{"formula": "trigonal O1 Sn3", "sg": "P312", "xc": "PBEsol", "electronic density of states near the Fermi level (within about 0.4 eV) [states/eV per atom]": 0.395}
{"formula": "tetragonal O6 Sn1 Sr2 Ti1", "sg": "P4/mmm", "xc": "PBEsol", "cell volume per atom [A^3/atom]": 12.6}
{"formula": "rhombohedral Al1 Zr1", "sg": "R-3m", "xc": "r²SCAN", "electronic density of states near the Fermi level (within about 0.2 eV) [states/eV per atom]": 0.833, "mean magnitude of the group velocity on the Fermi surface [10⁵ m/s]": 4.173}
{"formula": "orthorhombic K1 O6 Sc1 Ti2", "sg": "Pmm2", "xc": "r²SCAN", "remark": "doubtful", "direction-averaged hole mass m_h (harmonic mean) [mₑ]": 2.169}
{"formula": "RbGeBr3", "sg": "Pm-3m", "case": "on the lattice of RbSnBr3", "xc": "PET-OMat-S (machine-learned potential)", "G_Hill [GPa]": 7.66, "Young's modulus (Voigt–Reuss–Hill average) [GPa]": 18.35, "elastic stiffness coefficient c11 [GPa]": 21.65, "elastic stiffness coefficient c12 [GPa]": 4.33, "elastic stiffness coefficient c44 [GPa]": 7.06, "Poisson's ratio (Voigt–Reuss–Hill average)": 0.197}
{"formula": "ZrS2", "case": "sheet", "xc": "HSE06", "electron affinity [eV]": 5.02}
{"formula": "monoclinic Hf2 O8 Ti1 V1", "sg": "Cm", "xc": "r²SCAN", "net magnetization [Bohr magnetons per atom]": 0.08}
{"formula": "orthorhombic Cu1 S1 Sc1 Te1", "sg": "Pmm2", "case": "-2% uniaxial strain along [001]", "xc": "HSE06", "remark": "doubtful: the gap is so narrow that the bands may be crossed or inverted", "computed lowest direct bandgap [eV]": 0.446}
{"formula": "tetragonal Ag1 Sb1 Se2", "sg": "P4/mmm", "case": "+1.5% uniaxial strain along [110]", "xc": "r²SCAN", "cell volume per atom [A^3/atom]": 23.7}
{"formula": "tetragonal Ca2 La1 Li1 O12 Ti4", "sg": "I4/mmm", "case": "at 4 GPa", "xc": "LDA", "CBM effective mass [mₑ]": 0.53}
{"formula": "TiVCo2Si2", "sg": "Pmc21", "xc": "PBE", "maximum distance from Co to its first-shell neighbors [Å]": 2.815}
{"formula": "NbTa", "sg": "Cmmm", "xc": "MACE-MPA-0 (machine-learned potential)", "enthalpy of formation [eV/atom]": -0.01}
{"formula": "tetragonal Al1 La2 O6 Ru1", "sg": "P4/mmm", "xc": "PBE", "electronic density of states near the Fermi level (within about 0.2 eV) [states/eV per atom]": 0.281, "spin polarisation in the vicinity of the Fermi level [%]": -32.65, "maximum local spin moment [Bohr magnetons]": 0.607}
{"formula": "In4Ga3As3Sb4", "sg": "Cm", "xc": "mBJ", "direction-averaged hole mass m_h (harmonic mean) [mₑ]": 0.090}
{"formula": "trigonal Br1 Cl1 Hg2 Sb2 Zn2", "sg": "P3m1", "xc": "PBEsol", "cell volume per atom [A^3/atom]": 30.1}
{"formula": "orthorhombic Ba2 Cd1 Hg1 Te4", "sg": "Pmn2_1", "xc": "MACE-MPA-0 (machine-learned potential)", "cell volume per atom [A^3/atom]": 39.6}
{"formula": "rhombohedral Ca1 Fe4 O8 Zn1", "sg": "R3m", "xc": "rSCAN", "maximum local spin moment [Bohr magnetons]": 4.020}
{"formula": "rhombohedral Ga1 N2 Y1", "sg": "R-3m", "case": "on the lattice of ScGaN2", "xc": "PBEsol", "static k value": 29.0}
{"formula": "monoclinic B4 Co1 Fe1 Mn2", "sg": "Pm", "xc": "SevenNet-l3i5 (machine-learned potential)", "cell volume per atom [A^3/atom]": 8.1}
{"formula": "cubic Au1 In1 Pd2", "sg": "Fm-3m", "xc": "PET-OMat-S (machine-learned potential)", "cell volume per atom [A^3/atom]": 17.2}
{"formula": "GaTe", "case": "sheet", "xc": "LDA", "lowest Γ-point phonon frequency excluding acoustic modes (imaginary reported as negative) [1/cm]": 45.20}
{"formula": "VWSSe3", "sg": "P3m1", "xc": "PBE+D3(BJ)", "enthalpy of formation [eV/atom]": -0.71}
{"formula": "Sr2HfZrO6", "sg": "P4/mmm", "case": "at 5 GPa", "xc": "PBEsol", "lattice parameter a [Å]": 4.077, "c [Å]": 8.156, "density [g cm⁻³]": 6.625, "average nearest-neighbor distance [Å]": 2.204, "Zr-site bond length averaged over the 6 nearest neighbours [Å]": 2.042}
{"formula": "orthorhombic Hf1 O8 Si2 W1", "sg": "Imm2", "case": "-1% biaxial strain in the (001) plane", "xc": "PBEsol", "remark": "doubtful: the gap is so narrow that the bands may be inverted", "CBM effective mass [mₑ]": 1.57}
{"formula": "alpha-cristobalite SiO2", "sg": "P41212", "case": "-0.5% uniaxial strain along [001]", "lab value": "unstrained SiO2 (phase not stated): band gap 9.0 eV (indirect)", "xc": "HSE06@PBE", "computed band gap E_g [eV]": 7.33}
{"formula": "LiNi5F12", "sg": "Cmmm", "xc": "PBE+U", "maximum local spin moment [Bohr magnetons]": 1.830}
{"formula": "TaNbCN", "sg": "P4/mmm", "case": "-2.4% biaxial strain in the (001) plane", "xc": "MACE-MPA-0 (machine-learned potential)", "energy difference ΔE with respect to the unstrained lattice [meV/atom]": 32.72, "average of the two in-plane principal stresses (tension taken as positive) [GPa]": -20.62}
{"formula": "rhombohedral Sb", "sg": "R-3m", "case": "+2.25% biaxial strain in the (0001) plane", "lab value": "unstrained Sb (R-3m): highest zone-centre phonon 150.8 cm⁻¹ (single crystal, 290 K, femtosecond pump-probe reflectivity)", "xc": "PET-MAD-S 1.6 (machine-learned potential)", "remark": "without LO-TO splitting", "maximum zone-center phonon frequency (no LO-TO splitting) [1/cm]": 154}
{"formula": "AgIn", "sg": "P3m1", "case": "+0.8% uniaxial strain along [0001]", "xc": "r²SCAN", "avg. transverse strain ε_T [%]": -0.305}
{"formula": "cubic Al1 Cr4 Cu1 S8", "sg": "F-43m", "case": "at 3 GPa", "lab value": "Al1 Cr4 Cu1 S8 (F-43m) at ambient pressure: a = 9.941 Å (300 K, synchrotron powder XRD)", "xc": "PBE", "lattice parameter a [Å]": 9.860, "density [g cm⁻³]": 3.845, "average nearest-neighbor distance [Å]": 2.295, "shortest bond length from S to its first coordination sphere [Å]": 2.270, "maximum distance from S to its first-shell neighbors [Å]": 2.426, "ΔV/V [%]": -3.028}
{"formula": "h-BN", "case": "-0.8% uniaxial strain along [1-100]", "lab value": "BN (hexagonal (h-BN), P63/mmc): smallest direct gap 6.45 eV (film, doped, 300 K, photocurrent excitation spectroscopy)", "xc": "LDA", "computed lowest direct bandgap [eV]": 3.465}
{"formula": "rhombohedral Cl6 Eu1 Rb4", "sg": "R-3c", "xc": "PBE+U", "enthalpy of formation [eV/atom]": -2.44}